r2SCAN+rVV10 gives Cu₅Ir (P4/mmm, #123) an electronic density of states near the Fermi level (within about 0.2 eV) of 0.613 states/eV per atom.

hybrid DFT (HSE06) gives Sc4NiAu2Ga (R-3m) a computed VBM–CBM gap of 0.00 eV.

PET-MAD-S 1.6 (machine-learned potential) gives HgMg₃S₃Te (R3m, #160) (remark: without LO-TO splitting) a maximum zone-center phonon frequency (no LO-TO splitting) of 368 cm^-1.

DFT (LDA) predicts that AgCu8 (C2/m) (remark: doubtful: it includes the strain energy of another functional's geometry) has an E_f of 0.07 eV/atom.

optPBE-vdW gives TiPtSi (P6₃mc, #186) an E_f of -0.87 eV/atom.

PET-OMat-S (machine-learned potential) gives LiAgPbSe₂ (P2/c, #13) a bulk modulus of 30 GPa.

DFT (r2SCAN) predicts that In3Ga4Sb4As3 (R3m) (+2.4% biaxial strain in the (0001) plane) has a strain along the (0001) plane normal of -1.170 %.

MACE-MPA-0 (machine-learned potential) gives Sn₃Cd₃Se₅Te (P3m1, #156) a G_VRH of 17.25 GPa, an E_Hill of 46.14 GPa, a stiffness matrix element C11 of 68.73 GPa, a stiffness matrix element C12 of 36.74 GPa, a stiffness matrix element C13 of 36.56 GPa and a stiffness matrix element C33 of 67.37 GPa.

rev-vdW-DF2 predicts that Al₂B₃N₃Sb₂ (R3m, #160) has an electronic density of states near the Fermi level (within about 0.2 eV) of 0.218 states/eV per atom.

hybrid DFT (HSE06) gives silver aluminum sulfide (Ama2, #40) a computed minimum vertical band gap of 1.254 eV. In the lab, AgAlS2 (chalcopyrite, I-42d) shows a band gap of 3.13 eV.

SevenNet-0 (machine-learned potential) predicts that Cs₂K₃AuO₂Te (P4̄m2, #115) has a stiffness matrix element C44 of 3.05 GPa, a Poisson's ratio (Voigt–Reuss–Hill average) of 0.334, an aggregate compressional wave velocity VP of 2.582 km/s, an isotropic aggregate VS of 1.288 km/s and a θD from the mean sound velocity of 131.7 K.

GW (G₀W₀@PBE) predicts that MgCN2 (R-3m) has a computed VBM–CBM gap of 6.25 eV.

DFT (LDA) gives CoAu₇Si₂ (I4/mmm, #139) a largest local spin magnetic moment μ_spin of 1.896 Bohr magnetons.

DFT-PBEsol gives SnGe2Si13 (P-42m) a stiffness matrix element C33 of 141.7 GPa, a stiffness matrix element C44 of 67.78 GPa, a Poisson's ratio (Voigt–Reuss–Hill average) of 0.231, a HV (empirical estimate) of 8.479 GPa, an aggregate compressional wave velocity VP of 7.208 km/s and an isotropic aggregate VS of 4.261 km/s.

DFT-PBEsol predicts that chalcopyrite zinc germanium arsenide (biaxial ε∥ = +1%, (100) plane) has a volume of 22.6 Å^3/atom. Experimentally, unstrained ZnGeAs2 (I-42d) has a volume of 22.40 Å³/atom (diffraction).

MACE-MPA-0 (machine-learned potential) predicts that NaLaPb₂O₆ (P4/mmm, #123) has a G_VRH of 49.92 GPa, an E_Hill of 131.5 GPa, a stiffness matrix element C11 of 218.0 GPa, a stiffness matrix element C12 of 61.27 GPa, a stiffness matrix element C13 of 75.65 GPa and a stiffness matrix element C33 of 218.3 GPa.

DFT-PBEsol predicts that CaBi₂TiO₆ (R3, #146) (under an applied pressure of 8 GPa) (remark: doubtful) has an effective mass of electrons of 1.28 m_0.

PBEsol+DMFT predicts that Mn₂NiPdAl₄ (Pmmm, #47) ((001)-plane biaxial strain: +4.5%, cell clamped out of plane) has a maximum long-time d-shell magnetic moment in the paramagnetic phase of 2.635 Bohr magnetons and a highest instantaneous on-site magnetic moment of the d electrons of 3.020 Bohr magnetons.

DFT-PBEsol gives BaLuCuS₃ (Cmcm, #63) a computed VBM–CBM gap of 0.97 eV.

PBE0-1/3 predicts that C₂N₂Te (Cmce, #64) (under an applied pressure of 1.5 GPa) has a computed minimum vertical band gap of 5.513 eV.

r2SCANh gives strontium aluminum niobate (P4/mmm, #123) (P4/mmm ordered phase, 33% dissimilar pairs) a computed VBM–CBM gap of 1.72 eV.

DFT-PBEsol predicts that Zr₂Ta₂NbCo (C2/m, #12) (remark: doubtful: the average over energy may be far from the value at the Fermi level itself, and can even change the other way) has an electronic density of states near the Fermi level (within about 0.2 eV) of 0.791 states/eV per atom.

DFT-PBEsol predicts that Fe₅CoRh₂ (P4₂/mmc, #131) has a bulk modulus of 217 GPa.

G0W0+BSE predicts that Ba₃SrTaNbO₉ (P3m1, #156) (biaxial ε∥ = +3%, (0001) plane) has an EB of the lowest-lying direct exciton of 0.719 eV, an optical gap (lowest bright exciton) of 4.565 eV and a n_BSE(589 nm) of 2.113.

hybrid DFT (HSE06) predicts that Sr₂MgO₂I₂ (C2/m, #12) has a volume of 25.3 Å^3/atom.

DFT (r2SCAN) gives LiCoC2O6 (R-3) an E_f of -1.59 eV/atom.

PET-MAD-S 1.6+D3(BJ) (machine-learned potential) gives TiSn3SSe7 (P3m1) a volume of 24.7 Å^3/atom.

DFT-PBEsol predicts that Pd₅Hg (P4/mmm, #123) (remark: doubtful) has an electronic density of states near the Fermi level (within about 0.2 eV) of 1.365 states/eV per atom.

r2SCAN+SOC predicts that Nb₅W₄Co (P4/mmm, #123) (remark: not the ground state; doubtful) has an electronic density of states near the Fermi level (within about 0.2 eV) of 0.700 states/eV per atom.

Hartree-Fock predicts that BaScCuTe₂Se (Cmc2₁, #36) has a computed VBM–CBM gap of 6.49 eV.

PET-MAD-S 1.6 (machine-learned potential) gives Ag₂SiTe₃ (Imm2, #44) (ε_[100] = -1.5%, uniaxial) an elastic strain energy of 0.815 meV per atom and a uniaxial stress (tension positive) of -0.499 GPa.

SevenNet-0 (machine-learned potential) predicts that Zn₄N (Pm3̄m, #221) has an E_f of 0.32 eV/atom.